## marcasite-type OsSb2
HSE06@PBE results
computed smallest direct gap: 1.278 eV

## 2H-WSe2 (space group P63/mmc), at 4 GPa
rev-vdW-DF2 results
computed smallest direct gap: 1.605 eV
measured: WSe2 (P63/mmc): smallest direct gap = 1.69 eV (as the energy of the A exciton, extrapolated to 0 K, by reflectance contrast spectroscopy, on a flake 20 nm thick)

## Pb4S3Se (space group R-3m), +4.5% shear strain between [1-100] and [0001]
LDA results
computed smallest direct gap: 0.312 eV

## monoclinic ordered Sn0.25Si0.75O2 (space group No. 12), +4.5% shear strain between [100] and [010]
HSE06@PBE results
computed smallest direct gap: 4.983 eV

## rhombohedral BaCeO2F2 (space group No. 160), -0.5% biaxial strain in the (10-10) plane
GGA-PBE results
computed smallest direct gap: 1.875 eV

## tetragonal lead aluminum tantalum oxide (Pb2AlTaO6) (space group No. 123), +1% biaxial strain in the (001) plane, other dimensions held
r²SCAN results
computed smallest direct gap: 1.851 eV

## orthorhombic lead bromide (PbBr2) (space group No. 64), +3% biaxial strain in the (001) plane, other dimensions held
r²SCAN+rVV10 results
computed smallest direct gap: 3.036 eV
measured: unstrained PbBr2 (Pnma): band gap = 4.1 eV (8 K, two-photon excitation spectroscopy)

## rhombohedral strontium zirconium nitride (SrZrN2) (space group No. 166), -2.4% biaxial strain in the (0001) plane, other dimensions held
GGA-PBE results
computed smallest direct gap: 0.692 eV

## NiO2 (space group R-3m), started as R-3m
PBE+D3(BJ) results
computed smallest direct gap: 1.137 eV

## orthorhombic GeTi2O6 (space group No. 21)
GGA-PBE results
computed smallest direct gap: 3.669 eV

## tetragonal RbPbI2Br (space group No. 123), at 1.5 GPa
GW (G0W0 from PBE) results
computed smallest direct gap: 1.824 eV

## monoclinic ordered Hf0.5Ti0.5O2 (space group No. 7), +1% uniaxial strain along [100]
PBEsol0 results
computed smallest direct gap: 5.204 eV

## orthorhombic barium strontium titanium oxide (BaSrTi2O6) (space group No. 44)
WC results
computed smallest direct gap: 2.000 eV
measured: BaSrTi2O6 (alloy, Pm-3m): smallest direct gap = 3.96 eV (film, optical transmittance)

## ZrSn3S8 (space group R-3m), +1.5% biaxial strain in the (0001) plane
HSE06@PBE results
computed smallest direct gap: 1.509 eV

## tetragonal tin oxide (SnO2) (space group No. 137)
HSE results
computed smallest direct gap: 2.221 eV
measured: SnO2 (rutile, P42/mnm): band gap = 3.7 eV

## monoclinic BaTeO3 (space group No. 11)
HSE06@PBE results
computed smallest direct gap: 3.694 eV
measured: smallest direct gap = 3.8 eV (powder, diffuse reflectance)

## Janus SnSSe (space group P3m1), +2.4% biaxial strain in the (0001) plane
LDA results
computed smallest direct gap: 0.450 eV

## rhombohedral MgZnSSe (space group No. 160)
LDA results
computed smallest direct gap: 1.015 eV

## GaBP2 (space group P3m1), +1% uniaxial strain along [0001]
HSE06@PBE results
computed smallest direct gap: 1.820 eV

## zincite (ZnO), +1.5% shear strain between [11-20] and [0001]
LDA results
computed smallest direct gap: 0.783 eV
measured: unstrained ZnO (P63mc): band gap = 3.2 eV (bulk)

## cubic cesium yttrium bromide (Cs3YBr6) (space group No. 225)
HSE results
computed smallest direct gap: 5.142 eV

## wurtzite SiGe (space group P63mc)
HSE results
computed smallest direct gap: 1.018 eV

## monoclinic W4S3Se4Te (space group No. 8), +1.6% uniaxial strain along [010]
r²SCAN+rVV10 results
computed smallest direct gap: 1.216 eV

## tetragonal barium strontium hafnium oxide (BaSrHf2O6) (space group No. 123), -0.8% biaxial strain in the (110) plane
GGA-PBE results
computed smallest direct gap: 4.001 eV

## ferroelectric LiNbO3 (space group No. 161)
PBE0@PBE results
computed smallest direct gap: 6.186 eV
measured: smallest direct gap = 3.9 eV (single crystal, 298 K, direct transition)

## monoclinic AlNO4 (space group No. 4)
r²SCAN results
computed smallest direct gap: 6.472 eV

## Bi5SbTe9, two-dimensional crystal, +1% biaxial strain in its plane
HSEsol results
computed smallest direct gap: 1.497 eV

## Ca2YInTe5 (space group P21)
GGA-PBE results
computed smallest direct gap: 0.908 eV

## GeBi2Te4, two-dimensional crystal, +2% uniaxial strain along a shortest lattice vector, other dimensions held
GGA-PBEsol results
computed smallest direct gap: 1.017 eV

## cubic NaTaO3 (space group No. 221)
GGA-PBE results
computed smallest direct gap: 3.017 eV
measured: NaTaO3 (perovskite, Pnma): band gap = 4.0 eV (approximate)

## anti-Ruddlesden-Popper Sr4Sb2O, +6.75% shear strain between [100] and [001]
PBE+D3(BJ) results
computed smallest direct gap: 1.047 eV

## cubic perovskite BaSnO3, -1.5% biaxial strain in the (111) plane
r²SCAN results
computed smallest direct gap: 2.230 eV
measured: unstrained BaSnO3 (cubic perovskite, Pm-3m): smallest direct gap = 3.1 eV (single crystal, optical transmission)